| Compound | Space group | System | Theory | Remark | Result | observed |
|---|---|---|---|---|---|---|
| rhombohedral GeSi2C2 | R3m | -0.8% biaxial strain in the (0001) plane | LDA | - | electronic density of states near the Fermi level (within about 0.2 eV) 0.132 states/eV per atom | - |
| rhombohedral Sr3MgSi8 | R32 | - | r2SCAN | - | enthalpy of formation -0.26 eV per atom | - |
| orthorhombic IrCo2Al | Immm | -1% uniaxial strain along [100] | MACE-MPA-0 (machine-learned potential) | - | average volume per atom 12.5 A^3/atom | - |
| SnSi5C6 | C2 | +1.6% biaxial strain in the (100) plane | GFN1-xTB (tight binding) | - | harmonic average of the effective mass of holes over crystal directions 0.812 m0; strain energy 7.798 meV per atom; average of the two in-plane principal stresses (tension taken as positive) 6.615 GPa | - |
| L12 Pt3Mn | Pm-3m | - | PW91 | - | electronic density of states near the Fermi level (within about 0.2 eV) 0.813 states/eV per atom; average vF 3.890 10⁵ m/s; spin polarization ratio near the Fermi energy 21.71 %; largest local spin magnetic moment μ_spin 3.860 Bohr magnetons | ordered moment = 3.64 μB (Cu3Au type, for Mn) |
| monoclinic BaBiO3 | C2/m | +3% biaxial strain in the (100) plane | PBE+D3(BJ) | - | average volume per atom 17.5 A^3/atom | unstrained BaBiO3 (C2/m): volume = 16.42 Å³/atom (diffraction) |
| trigonal CuSbPI | P3m1 | - | SCAN | - | calculated bandgap 0.00 eV | - |
| tetragonal Hg2STe | P-4m2 | +1% biaxial strain in the (001) plane, other dimensions held | r2SCAN | - | calculated bandgap 0.00 eV | - |
| In3GaN4 | P3m1 | - | MACE-MPA-0 (machine-learned potential) | - | average volume per atom 15.1 A^3/atom | - |
| monoclinic InGa5PAs5 | Cm | - | PBE+D3(BJ) | - | harmonic average of the effective mass of holes over crystal directions 0.072 m0 | - |
| zinc blende InP | - | - | GW (G₀W₀@LDA) | - | calculated bandgap 1.04 eV | band gap = 1.3 eV (p-type) |
| monoclinic TiV2NbO8 | Pm | - | PET-OMat-S (machine-learned potential) | doubtful: it relaxed to a cell whose proportions differ from the given one's by over 8%; without LO-TO splitting | highest Γ-point phonon frequency 855 cm^-1 | - |
| LaLuO3 | C2/m | - | r2SCAN+rVV10 | - | calculated bandgap 4.24 eV | LaLuO3 (Pnma): optical gap = 5.6 eV (at an unstated temperature, on a single crystal) |
| rhombohedral ReCuPt4Ga2 | R-3m | - | PBEsol | - | enthalpy of formation -0.11 eV per atom | - |
| CsCl-type CoSi | - | - | LDA | - | electronic density of states near the Fermi level (within about 0.2 eV) 0.878 states/eV per atom; average vF 2.483 10⁵ m/s; spin polarization ratio near the Fermi energy -52.91 %; largest local spin magnetic moment μ_spin 0.462 Bohr magnetons | - |
| InGa2BP4 | P3m1 | - | PBE | - | D_calc 4.078 g/cc; mean NN distance 2.264 angstrom; lattice constant a 3.789 angstrom; cell parameter along the c axis 12.74 angstrom; mean first-shell distance ⟨R⟩ for the P site 2.348 angstrom | - |
| ZrMoS4 | - | 2D form | PBE | - | electronic density of states near the Fermi level (within about 0.2 eV) 0.600 states/eV per atom | - |
| orthorhombic HfZrN | Cmmm | +2% uniaxial strain along [010] | r2SCAN | - | lowest optical-branch frequency at the BZ center (negative for an imaginary mode) 20.16 cm^-1 | - |
| orthorhombic Zn4SSe2Te | Pmm2 | - | PBEsol | - | lowest optical-branch frequency at the BZ center (negative for an imaginary mode) 50.41 cm^-1 | - |
| ZB GaAs | - | +4.5% uniaxial strain along [110], other dimensions held | MACE-MPA-0 (machine-learned potential) | without LO-TO splitting | highest Γ-point phonon frequency 237 cm^-1 | unstrained GaAs (F-43m): highest zone-centre phonon = 268.2 cm⁻¹ (far-infrared ellipsometry) |
| orthorhombic FeNiGe2 | Pmc21 | - | PBEsol | - | calculated bandgap 0.00 eV | - |
| orthorhombic GeZr2O6 | Immm | - | SevenNet-0 (machine-learned potential) | - | enthalpy of formation -2.52 eV per atom | - |
| monoclinic ScYSi2O7 | C2 | - | PBEsol | - | calculated minimum direct energy gap 4.912 eV | - |
| orthorhombic TiZr2NbSi4 | Pmm2 | - | PET-OMat-S (machine-learned potential) | - | average volume per atom 16.8 A^3/atom | - |